Calculated properties

We ran r²SCAN on Zr$_4$AlC$_2$ [Cmcm] (remark: metallic, and in good metals electrons carry most of the heat) and found that its electronic thermal conductivity by Wiedemann Franz at 300 K is 19 W/(m K), its bulk over shear modulus is 1.52, its longitudinal sound speed is 6.96 km/s, its transverse sound speed is 4.12 km/s, its mean sound speed is 4.57 km/s, its Debye temperature is 531 K and its minimum lattice thermal conductivity is 1.3 W/(m K).

We ran r²SCAN on HoRuGa$_3$ [Pm$\bar{3}$m] (remark: metallic, and in good metals electrons carry most of the heat) and found that its electronic thermal conductivity by Wiedemann Franz at 300 K is 21 W/(m K), its bulk over shear modulus is 1.87, its longitudinal sound speed is 4.81 km/s, its transverse sound speed is 2.69 km/s, its mean sound speed is 2.99 km/s, its Debye temperature is 345 K and its minimum lattice thermal conductivity is 0.85 W/(m K).

When Li$_2$PtIn [F$\bar{4}$3m] is calculated with r²SCAN (remark: metallic, and in good metals electrons carry most of the heat), the electronic thermal conductivity by Wiedemann Franz at 300 K is 82 W/(m K), the bulk over shear modulus is 3.33, the longitudinal sound speed is 3.65 km/s, the transverse sound speed is 1.69 km/s, the mean sound speed is 1.90 km/s, the Debye temperature is 226 K and the minimum lattice thermal conductivity is 0.62 W/(m K).

When ErPdIn [P$\bar{6}$2m] is calculated with r²SCAN (remark: metallic, and in good metals electrons carry most of the heat), the electronic thermal conductivity by Wiedemann Franz at 300 K is 15 W/(m K), the bulk over shear modulus is 3.09, the longitudinal sound speed is 3.75 km/s, the transverse sound speed is 1.78 km/s, the mean sound speed is 2.00 km/s, the Debye temperature is 216 K and the minimum lattice thermal conductivity is 0.53 W/(m K).

When Sc$_2$InN [R$\bar{3}$m] is calculated with r²SCAN (remark: metallic, and in good metals electrons carry most of the heat), the electronic thermal conductivity by Wiedemann Franz at 300 K is 37 W/(m K), the bulk over shear modulus is 1.48, the longitudinal sound speed is 6.22 km/s, the transverse sound speed is 3.70 km/s, the mean sound speed is 4.10 km/s, the Debye temperature is 474 K and the minimum lattice thermal conductivity is 1.1 W/(m K).

We ran r²SCAN on Y$_2$Ni$_2$Ga [Immm] (remark: metallic, and in good metals electrons carry most of the heat) and found that its electronic thermal conductivity by Wiedemann Franz at 300 K is 24 W/(m K), its bulk over shear modulus is 2.73, its longitudinal sound speed is 4.72 km/s, its transverse sound speed is 2.34 km/s, its mean sound speed is 2.63 km/s, its Debye temperature is 297 K and its minimum lattice thermal conductivity is 0.75 W/(m K).

We ran r²SCAN on Ti$_2$SiN [P6$_3$/mmc] (remark: metallic, and in good metals electrons carry most of the heat) and found that its electronic thermal conductivity by Wiedemann Franz at 300 K is 57 W/(m K), its bulk over shear modulus is 1.58, its longitudinal sound speed is 8.73 km/s, its transverse sound speed is 5.11 km/s, its mean sound speed is 5.66 km/s, its Debye temperature is 732 K and its minimum lattice thermal conductivity is 2.0 W/(m K).

When Ti2PdCuGa2 [P-6m2] is calculated with r²SCAN (remark: metallic, and in good metals electrons carry most of the heat), the electronic thermal conductivity by Wiedemann Franz at 300 K (PBEsol) is 19 W/(m K), the bulk over shear modulus is 2.01, the longitudinal sound speed is 5.61 km/s, the transverse sound speed is 3.07 km/s, the mean sound speed is 3.42 km/s, the Debye temperature is 414 K and the minimum lattice thermal conductivity is 1.1 W/(m K).

When GdSnO [P4/nmm] is calculated with r²SCAN (remark: metallic, and in good metals electrons carry most of the heat), the electronic thermal conductivity by Wiedemann Franz at 300 K (PBEsol) is 28 W/(m K), the bulk over shear modulus is 2.19, the longitudinal sound speed is 3.97 km/s, the transverse sound speed is 2.11 km/s, the mean sound speed is 2.36 km/s, the Debye temperature is 255 K and the minimum lattice thermal conductivity is 0.60 W/(m K).

When EuNi$_2$Si$_2$ [I4/mmm] is calculated with r²SCAN (remark: metallic, and in good metals electrons carry most of the heat), the electronic thermal conductivity by Wiedemann Franz at 300 K (PBEsol) is 33 W/(m K), the bulk over shear modulus is 1.77, the longitudinal sound speed is 5.35 km/s, the transverse sound speed is 3.04 km/s, the mean sound speed is 3.38 km/s, the Debye temperature is 403 K and the minimum lattice thermal conductivity is 1.0 W/(m K).

When Mg$_3$NiRh$_2$ [Cmmm] is calculated with r²SCAN (remark: metallic, and in good metals electrons carry most of the heat), the electronic thermal conductivity by Wiedemann Franz at 300 K is 130 W/(m K), the bulk over shear modulus is 1.87, the longitudinal sound speed is 5.53 km/s, the transverse sound speed is 3.09 km/s, the mean sound speed is 3.44 km/s, the Debye temperature is 421 K and the minimum lattice thermal conductivity is 1.1 W/(m K).

We ran r²SCAN on YAg$_2$ [I4/mmm] (remark: metallic, and in good metals electrons carry most of the heat) and found that its electronic thermal conductivity by Wiedemann Franz at 300 K is 66 W/(m K), its bulk over shear modulus is 2.58, its longitudinal sound speed is 3.97 km/s, its transverse sound speed is 2.01 km/s, its mean sound speed is 2.25 km/s, its Debye temperature is 242 K and its minimum lattice thermal conductivity is 0.58 W/(m K).

When TiPdAu$_2$ [Pmmn] is calculated with r²SCAN (remark: metallic, and in good metals electrons carry most of the heat), the electronic thermal conductivity by Wiedemann Franz at 300 K is 30 W/(m K), the bulk over shear modulus is 2.88, the longitudinal sound speed is 4.24 km/s, the transverse sound speed is 2.07 km/s, the mean sound speed is 2.32 km/s, the Debye temperature is 274 K and the minimum lattice thermal conductivity is 0.73 W/(m K).

We ran r2SCAN+rVV10 on Sr$_3$MgO [Pm$\bar{3}$m] (remark: metallic, and in good metals electrons carry most of the heat) and found that its electronic thermal conductivity by Wiedemann Franz at 300 K (r2SCAN) is 17 W/(m K), its bulk over shear modulus is 1.78, its longitudinal sound speed is 4.21 km/s, its transverse sound speed is 2.38 km/s, its mean sound speed is 2.65 km/s, its Debye temperature is 255 K and its minimum lattice thermal conductivity is 0.52 W/(m K).

We ran r²SCAN on Zr$_5$C$_4$N [R$\bar{3}$m] (remark: metallic, and in good metals electrons carry most of the heat) and found that its electronic thermal conductivity by Wiedemann Franz at 300 K is 35 W/(m K), its bulk over shear modulus is 1.32, its longitudinal sound speed is 8.43 km/s, its transverse sound speed is 5.18 km/s, its mean sound speed is 5.71 km/s, its Debye temperature is 725 K and its minimum lattice thermal conductivity is 1.9 W/(m K).

When NbVW [Imma] is calculated with r²SCAN (remark: metallic, and in good metals electrons carry most of the heat), the electronic thermal conductivity by Wiedemann Franz at 300 K is 48 W/(m K), the bulk over shear modulus is 2.54, the longitudinal sound speed is 5.59 km/s, the transverse sound speed is 2.84 km/s, the mean sound speed is 3.18 km/s, the Debye temperature is 374 K and the minimum lattice thermal conductivity is 0.98 W/(m K).

Experiment gives YCu4Ag (F-43m) a Debye temperature of 294 K (calorimetric, relaxation calorimetry). When YCu$_4$Ag [F$\bar{4}$3m] is calculated with r²SCAN (remark: metallic, and in good metals electrons carry most of the heat), the electronic thermal conductivity by Wiedemann Franz at 300 K is 26 W/(m K), the bulk over shear modulus is 2.84, the longitudinal sound speed is 4.55 km/s, the transverse sound speed is 2.23 km/s, the mean sound speed is 2.50 km/s, the Debye temperature is 303 K and the minimum lattice thermal conductivity is 0.83 W/(m K).

We ran r²SCAN on BaGe6 [Cmcm] (remark: metallic, and in good metals electrons carry most of the heat) and found that its electronic thermal conductivity by Wiedemann Franz at 300 K is 18 W/(m K), its bulk over shear modulus is 1.46, its longitudinal sound speed is 4.26 km/s, its transverse sound speed is 2.55 km/s, its mean sound speed is 2.82 km/s, its Debye temperature is 295 K and its minimum lattice thermal conductivity is 0.64 W/(m K).

We ran r²SCAN on Ni4CuAl5 [P4/mmm] (remark: metallic, and in good metals electrons carry most of the heat) and found that its electronic thermal conductivity by Wiedemann Franz at 300 K is 110 W/(m K), its bulk over shear modulus is 2.08, its longitudinal sound speed is 6.78 km/s, its transverse sound speed is 3.67 km/s, its mean sound speed is 4.10 km/s, its Debye temperature is 533 K and its minimum lattice thermal conductivity is 1.5 W/(m K).

Experimentally, FeNi3 (phase not stated) has a Debye temperature of 400 K (calorimetric, approximate value, specific heat). When FeNi3 [C2/m] is calculated with r²SCAN (remark: metallic, and in good metals electrons carry most of the heat), the electronic thermal conductivity by Wiedemann Franz at 300 K (PBEsol) is 320 W/(m K), the bulk over shear modulus is 2.28, the longitudinal sound speed is 6.05 km/s, the transverse sound speed is 3.18 km/s, the mean sound speed is 3.56 km/s, the Debye temperature is 478 K and the minimum lattice thermal conductivity is 1.4 W/(m K).

When NiPtSi2 [P21/m] is calculated with r²SCAN (remark: metallic, and in good metals electrons carry most of the heat), the electronic thermal conductivity by Wiedemann Franz at 300 K is 34 W/(m K), the bulk over shear modulus is 2.18, the longitudinal sound speed is 5.64 km/s, the transverse sound speed is 3.01 km/s, the mean sound speed is 3.36 km/s, the Debye temperature is 420 K and the minimum lattice thermal conductivity is 1.1 W/(m K).

When Th$_7$Ir$_3$ [P6$_3$mc] is calculated with r²SCAN (remark: metallic, and in good metals electrons carry most of the heat), the electronic thermal conductivity by Wiedemann Franz at 300 K is 2.8 W/(m K), the bulk over shear modulus is 2.89, the longitudinal sound speed is 2.97 km/s, the transverse sound speed is 1.45 km/s, the mean sound speed is 1.62 km/s, the Debye temperature is 160 K and the minimum lattice thermal conductivity is 0.36 W/(m K).

When YTaC$_2$ [R$\bar{3}$m] is calculated with r²SCAN (remark: metallic, and in good metals electrons carry most of the heat), the electronic thermal conductivity by Wiedemann Franz at 300 K is 19 W/(m K), the bulk over shear modulus is 1.34, the longitudinal sound speed is 6.90 km/s, the transverse sound speed is 4.22 km/s, the mean sound speed is 4.66 km/s, the Debye temperature is 588 K and the minimum lattice thermal conductivity is 1.5 W/(m K).

We ran r²SCAN on ZrNbZn$_6$ [P4/mmm] (remark: metallic, and in good metals electrons carry most of the heat) and found that its electronic thermal conductivity by Wiedemann Franz at 300 K is 26 W/(m K), its bulk over shear modulus is 1.91, its longitudinal sound speed is 5.15 km/s, its transverse sound speed is 2.86 km/s, its mean sound speed is 3.19 km/s, its Debye temperature is 379 K and its minimum lattice thermal conductivity is 0.97 W/(m K).

When Sc2Ni3P4 [P-4m2] is calculated with r²SCAN (remark: metallic, and in good metals electrons carry most of the heat), the electronic thermal conductivity by Wiedemann Franz at 300 K is 25 W/(m K), the bulk over shear modulus is 1.82, the longitudinal sound speed is 7.16 km/s, the transverse sound speed is 4.03 km/s, the mean sound speed is 4.48 km/s, the Debye temperature is 555 K and the minimum lattice thermal conductivity is 1.5 W/(m K).

When BaRhIrSi2 [I-4m2] is calculated with r²SCAN (remark: metallic, and in good metals electrons carry most of the heat), the electronic thermal conductivity by Wiedemann Franz at 300 K is 43 W/(m K), the bulk over shear modulus is 1.41, the longitudinal sound speed is 4.45 km/s, the transverse sound speed is 2.69 km/s, the mean sound speed is 2.97 km/s, the Debye temperature is 323 K and the minimum lattice thermal conductivity is 0.73 W/(m K).

We ran r²SCAN on Cu$_2$TeS [P$\bar{4}$m2] (remark: metallic, and in good metals electrons carry most of the heat) and found that its electronic thermal conductivity by Wiedemann Franz at 300 K is 34 W/(m K), its bulk over shear modulus is 3.95, its longitudinal sound speed is 4.21 km/s, its transverse sound speed is 1.83 km/s, its mean sound speed is 2.07 km/s, its Debye temperature is 224 K and its minimum lattice thermal conductivity is 0.58 W/(m K).

When CaAg [Cmcm] is calculated with r²SCAN (remark: metallic, and in good metals electrons carry most of the heat), the electronic thermal conductivity by Wiedemann Franz at 300 K is 67 W/(m K), the bulk over shear modulus is 2.61, the longitudinal sound speed is 3.56 km/s, the transverse sound speed is 1.79 km/s, the mean sound speed is 2.01 km/s, the Debye temperature is 200 K and the minimum lattice thermal conductivity is 0.44 W/(m K).

When Ba2Ru2As2N [C2/m] is calculated with r²SCAN (remark: metallic, and in good metals electrons carry most of the heat), the electronic thermal conductivity by Wiedemann Franz at 300 K is 8.9 W/(m K), the bulk over shear modulus is 1.93, the longitudinal sound speed is 4.24 km/s, the transverse sound speed is 2.35 km/s, the mean sound speed is 2.62 km/s, the Debye temperature is 279 K and the minimum lattice thermal conductivity is 0.64 W/(m K).

When VMo [Pm$\bar{3}$m] is calculated with r²SCAN (remark: metallic, and in good metals electrons carry most of the heat), the electronic thermal conductivity by Wiedemann Franz at 300 K is 130 W/(m K), the bulk over shear modulus is 3.62, the longitudinal sound speed is 6.18 km/s, the transverse sound speed is 2.78 km/s, the mean sound speed is 3.13 km/s, the Debye temperature is 384 K and the minimum lattice thermal conductivity is 1.1 W/(m K).

We ran r²SCAN on BaMg$_2$Zn$_2$ [I4/mmm] (remark: metallic, and in good metals electrons carry most of the heat) and found that its electronic thermal conductivity by Wiedemann Franz at 300 K is 31 W/(m K), its bulk over shear modulus is 2.49, its longitudinal sound speed is 3.66 km/s, its transverse sound speed is 1.87 km/s, its mean sound speed is 2.10 km/s, its Debye temperature is 211 K and its minimum lattice thermal conductivity is 0.47 W/(m K).

When ScRhSi [Pnma] is calculated with r²SCAN (remark: metallic, and in good metals electrons carry most of the heat), the electronic thermal conductivity by Wiedemann Franz at 300 K is 16 W/(m K), the bulk over shear modulus is 1.93, the longitudinal sound speed is 6.62 km/s, the transverse sound speed is 3.66 km/s, the mean sound speed is 4.08 km/s, the Debye temperature is 483 K and the minimum lattice thermal conductivity is 1.2 W/(m K).